C6H15NO4 (C2): calculated and measured properties

Volume: calculated: r2SCAN+rVV10 7.81 Å³/atom | measured: 8.24 Å³/atom (173 K, diffraction)